First-principles data

HfBa<sub>2</sub>S<sub>4</sub> [I4/mmm] by r2SCAN -> formation energy from the elements -2.3 eV per atom
Ta<sub>6</sub>O [C2/m] by r2SCAN -> distance from tantalum to the closest atom in its first coordination shell 2.055 Å, maximum first-shell bond length around tantalum 2.260 Å
scheelite-type scandium orthovanadate [I4<sub>1</sub>/a] by PBEsol -> ε(0) 23
Sr<sub>2</sub>Si<sub>3</sub>Al<sub>5</sub> [P-4m2] by PET-MAD-S 1.6 (machine-learned potential) (remark: without LO-TO splitting) -> top zone-centre optical mode 364 cm⁻¹
delta-AuSn [P63/mmc], +1% uniaxial strain along [1-100] by HSE06 -> cell volume per atom 23 Å³/atom; vs measured: unstrained AuSn (P63/mmc): volume = 22.35 Å³/atom (diffraction)
Au<sub>2</sub>K<sub>6</sub>IBr<sub>3</sub> [C2] by r2SCAN -> cell volume per atom 38 Å³/atom
Zn2TeSe [Cm] by HSE12 -> bulk modulus B 37 GPa
Zr2TaNbO8F2 [P2] by SevenNet-l3i5 (machine-learned potential) -> cell volume per atom 14 Å³/atom
YTi2N3 [P-3m1] by HISS -> elastic stiffness constant C<sub>33</sub> 498.7 GPa, elastic stiffness constant C<sub>44</sub> 187.6 GPa, ν<sub>H</sub> 0.240, longitudinal sound speed in the polycrystalline material 9.096 km s⁻¹, v<sub>t</sub> (polycrystal) 5.316 km s⁻¹, Debye temperature from elastic wave velocities 797.6 K
TaLaN<sub>2</sub>O [Ima2] by r2SCAN-L -> cell volume per atom 13 Å³/atom
gray elemental selenium, (10-10)-plane biaxial strain: -1.5% by vdW-DF2 -> E(ε) − E(0) 1.843 meV per atom, average in-plane normal stress (+ tensile, − compressive) -0.615 GPa
MgZn3Se4 [Pmm2] by PBEsol -> minimum optical phonon frequency ω<sub>min</sub> at the Γ point (imaginary modes negative) 56.11 cm⁻¹, ε<sub>∞</sub> (isotropic average) 6.640, average lattice thermal conductivity at room temperature 11.75 W/(m·K), isotropic average of the lattice thermal conductivity tensor at room temperature in the absence of isotopic disorder 12.19 W/(m·K), static refractive index n(0) averaged over directions 2.577